{"compound": "Rb2NaP", "space_group": "P6_3/mmc, no. 194", "method": "PBEsol", "volume [Å³/atom]": 33.0}
{"compound": "ordered InP0.5As0.5", "space_group": "Cm, no. 8", "method": "SevenNet-l3i5 (machine-learned potential)", "volume [Å³/atom]": 28.0}
{"compound": "CdHgZn6Te3Se5", "space_group": "Cm, no. 8", "method": "MACE-MPA-0 (machine-learned potential)", "volume [Å³/atom]": 27.6}
{"compound": "NiPt7Cu", "space_group": "Imm2, no. 44", "method": "EAM (force field)", "volume [Å³/atom]": 14.0}
{"compound": "La6GeTe3S2", "space_group": "C2/m, no. 12", "method": "SevenNet-l3i5 (machine-learned potential)", "volume [Å³/atom]": 30.8}
{"compound": "lithium gallium disulfide", "space_group": "I-42d, no. 122", "method": "PBEsol", "remark": "doubtful", "volume [Å³/atom]": 20.1, "measured": "LiGaS2 (Pna21): volume = 20.01 Å³/atom (diffraction)"}
{"compound": "Pb2Ca2SbBiS", "space_group": "I4mm, no. 107", "method": "LDA", "volume [Å³/atom]": 30.0}
{"compound": "Cd2Si2Sb3As", "space_group": "C2, no. 5", "method": "PBEsol", "volume [Å³/atom]": 28.2}
{"compound": "Y6RuSb2", "space_group": "P-62m, no. 189", "method": "r²SCAN", "volume [Å³/atom]": 27.3}
{"compound": "BeSe2", "space_group": "Pa-3, no. 205", "method": "r²SCAN", "volume [Å³/atom]": 17.4}
{"compound": "Zr2TiAl3", "space_group": "P6_3/mmc, no. 194", "method": "EAM (force field)", "volume [Å³/atom]": 18.8}
{"compound": "CoNi6Sb", "space_group": "P4/mmm, no. 123", "method": "PET-OMat-S (machine-learned potential)", "volume [Å³/atom]": 11.9}
{"compound": "Ti4Rh4As3P", "space_group": "P-43m", "method": "HSE06", "volume [Å³/atom]": 16.2}
{"compound": "Y2Cu3AlGa", "space_group": "Cm", "method": "PET-MAD-S 1.6 (machine-learned potential)", "volume [Å³/atom]": 18.0}
{"compound": "Ti2N2O", "space_group": "Cmc2_1, no. 36", "method": "SevenNet-l3i5 (machine-learned potential)", "volume [Å³/atom]": 16.8}
{"compound": "Ti3Au5", "space_group": "P4/mmm, no. 123", "method": "MACE-MPA-0 (machine-learned potential)", "volume [Å³/atom]": 17.3}
{"compound": "TiCrAlC", "space_group": "P-6m2, no. 187", "method": "r2SCAN+rVV10", "volume [Å³/atom]": 12.2}
{"compound": "Mg2Zn3S3O2", "space_group": "P1", "method": "r2SCAN+D3(BJ)-ATM", "volume [Å³/atom]": 16.3}
{"compound": "TiZn2Al5", "space_group": "P-1", "method": "r²SCAN", "volume [Å³/atom]": 15.8}
{"compound": "In2AlF6", "space_group": "C2/m, no. 12", "method": "r²SCAN", "volume [Å³/atom]": 13.8}
{"compound": "BaSrLa2Co4O10", "space_group": "I4/mmm, no. 139", "method": "r2SCAN+rVV10", "remark": "doubtful: the cells may be in different spin or electronic states, so their differences needn't come from the stated change", "volume [Å³/atom]": 12.9}
{"compound": "NbPtSi", "space_group": "Pnma, no. 62", "method": "MACE-MPA-0 (machine-learned potential)", "volume [Å³/atom]": 15.2, "measured": "volume = 15.00 Å³/atom (diffraction)"}
{"compound": "Ga2SiSe", "space_group": "I-42d, no. 122", "method": "r²SCAN", "volume [Å³/atom]": 23.1}
{"compound": "Ta5Ru6Pt", "space_group": "Immm, no. 71", "method": "SevenNet-l3i5 (machine-learned potential)", "volume [Å³/atom]": 15.8}